{"compound": "monoclinic B3N3H2", "space_group": "Pm", "method": "HSE06+D3", "theoretical band gap [eV]": 5.11}
{"compound": "orthorhombic Li2CdBr4", "space_group": "Pmn2_1", "method": "evGW0", "theoretical band gap [eV]": 6.28}
{"compound": "orthorhombic YBiMoO6", "space_group": "Pca2_1", "method": "DFT-HSE06", "theoretical band gap [eV]": 3.63}
{"compound": "cubic Hg3Te2Br2", "space_group": "I2_13", "method": "r2SCAN+rVV10", "theoretical band gap [eV]": 1.93, "measured": "band gap 2.7 eV (cubic)"}
{"compound": "Th2O2Te", "space_group": "I4/mmm", "method": "DFT-r2SCAN", "theoretical band gap [eV]": 0.00}
{"compound": "HfZrOCl2", "space_group": "P3m1", "method": "r2SCAN+rVV10", "theoretical band gap [eV]": 0.00}
{"compound": "monoclinic ordered TeI0.5Br0.5", "space_group": "C2/m", "method": "HSE06+D3", "theoretical band gap [eV]": 1.22}
{"compound": "α-PdCl2", "space_group": "Pnnm", "method": "DFT-HSE06", "theoretical band gap [eV]": 2.33}
{"compound": "monoclinic RbNaSiO3", "space_group": "Pc", "method": "DFT-HSE06", "theoretical band gap [eV]": 5.69}
{"compound": "CsI2Br", "space_group": "Pnma", "method": "DFT-r2SCAN", "theoretical band gap [eV]": 2.21}
{"compound": "trigonal Rb2CaMg(BO3)2", "space_group": "P-3m1", "method": "DFT-HSE06", "theoretical band gap [eV]": 5.64}
{"compound": "TlPbCl3", "space_group": "R3c", "method": "DFT-HSE06", "theoretical band gap [eV]": 4.22}
{"compound": "orthorhombic ordered Mg0.5Zn0.5ThN2", "space_group": "Pmc2_1", "method": "DFT-r2SCAN", "theoretical band gap [eV]": 1.01}
{"compound": "mitrofanovite Pt3Te4", "space_group": "R-3m", "method": "vdW-DF-cx", "theoretical band gap [eV]": 0.00, "measured": "band gap 0 eV (trigonal layered mitrofanovite, metallic, no gap)"}
{"compound": "2H-MoTe2", "space_group": "P63/mmc", "method": "DFT-HSE06", "theoretical band gap [eV]": 1.12, "measured": "band gap 0.83 eV (2H hexagonal)"}
{"compound": "rhombohedral CsSb(BO3)2", "space_group": "R-3c", "method": "DFT-r2SCAN", "theoretical band gap [eV]": 4.21}
{"compound": "rhombohedral CdCN2", "space_group": "R-3m", "method": "HSE06 with spin-orbit coupling", "theoretical band gap [eV]": 3.63}
{"compound": "Li3In3Mo2O12", "space_group": "R3", "system": "start: r²SCAN", "method": "GW (G0W0 from r2SCAN)", "theoretical band gap [eV]": 3.75}
{"compound": "triclinic HgBeCl3", "space_group": "P-1", "method": "r2SCAN+rVV10", "theoretical band gap [eV]": 3.23}
{"compound": "hexagonal LuHSe", "space_group": "P-6m2", "method": "DFT-HSE06", "theoretical band gap [eV]": 2.54}
{"compound": "monoclinic Tl2MgZrS4", "space_group": "C2/c", "method": "DFT-HSE06", "theoretical band gap [eV]": 1.35}
{"compound": "trigonal ordered Sc0.5Al0.5N", "space_group": "P3m1", "method": "DFT-HSE06", "theoretical band gap [eV]": 4.50}
{"compound": "rhombohedral PbInNbS2", "space_group": "R3m", "method": "DFT-PBEsol", "theoretical band gap [eV]": 0.00}
{"compound": "PtN2", "space_group": "Pa-3", "method": "DFT-HSE06", "theoretical band gap [eV]": 2.45}
{"compound": "LaCuSn3", "space_group": "I4mm", "method": "DFT-r2SCAN", "theoretical band gap [eV]": 0.00}
{"compound": "monoclinic Li3(N3)Br2", "space_group": "C2/m", "method": "DFT-r2SCAN", "theoretical band gap [eV]": 4.70}
{"compound": "rhombohedral Cu2Al3TaS8", "space_group": "R-3m", "method": "DFT-HSE06", "theoretical band gap [eV]": 0.77}
{"compound": "tetragonal Mg2Pt", "space_group": "P4/nmm", "method": "DFT-r2SCAN", "theoretical band gap [eV]": 0.00}
{"compound": "rhombohedral Ti2Fe3Sb2", "space_group": "R3m", "method": "DFT-HSE06", "theoretical band gap [eV]": 0.00}
{"compound": "TlBa2NbO6", "space_group": "Fm-3m", "method": "an optimally tuned hybrid with spin-orbit coupling", "theoretical band gap [eV]": 4.01}
{"compound": "triclinic RbSbSe2", "space_group": "P-1", "method": "r2SCAN+rVV10", "theoretical band gap [eV]": 1.60}
{"compound": "cubic antiperovskite Ca3SbN", "method": "DFT-r2SCAN", "theoretical band gap [eV]": 0.74}